Computed values

When Al4P3Sb (Amm2) is calculated with B3PW91, the calculated electronic band gap is 1.45 eV.
Experimentally, unstrained AuSn (B8_1, P63/mmc) has a band gap of 0 eV (a metal, no gap). We ran PW91 on δ-AuSn (P6₃/mmc) (-1% axial strain in the [11̄00] direction) and found that its calculated electronic band gap is 0.00 eV.
When rhombohedral Y₂NP (R3̄m) (+0.8% axial strain in the [11̄00] direction) is calculated with LDA, the calculated electronic band gap is 0.00 eV.
We ran HSE06@PBE on triclinic ordered Sn₀.₂₅Si₀.₂₅Ge₀.₅O₂ (P1̄) (under biaxial strain of +0.5% in the (001) plane) and found that its calculated electronic band gap is 3.70 eV.
When hexagonal magnesium copper hafnium oxide MgCu₂HfO₄ (P6̄m2) is calculated with MS2, the calculated electronic band gap is 0.00 eV.
When InBr (Cmcm) is measured, the band gap is 2.13 eV (single crystal, 2 K, wavelength-modulated absorption). We ran PBEsol on orthorhombic indium monobromide (Cmcm) and found that its calculated electronic band gap is 0.65 eV.
We ran PBE on Ta2VC3 (Immm) (-2.4% biaxial strain in the (001) plane) and found that its calculated electronic band gap is 0.00 eV.
When rhombohedral lithium gold copper antimonide Li₄AuCuSb₂ (R3m) (under biaxial strain of +3% in the (0001) plane) is calculated with PBE0, the calculated electronic band gap is 0.93 eV.
When Fe2NiSi (F-43m) is calculated with MS2, the calculated electronic band gap is 0.00 eV.
When hexagonal scandium zinc tin oxide Sc₂ZnSnO₆ (P6̄m2) (2 GPa) is calculated with revPBE, the calculated electronic band gap is 0.52 eV.
In the lab, CdTe (wurtzite, P63mc) shows a band gap of 1.53 eV (nanostructure, micro-photoluminescence). When wurtzite cadmium(II) telluride (P6₃mc) (from an initial WZ structure) is calculated with B3LYP, the calculated electronic band gap is 1.66 eV.
When trigonal indium aluminum arsenide InAl₂As₃ (P3m1) (+2.4% axial strain in the [0001] direction) is calculated with LDA, the calculated electronic band gap is 0.62 eV.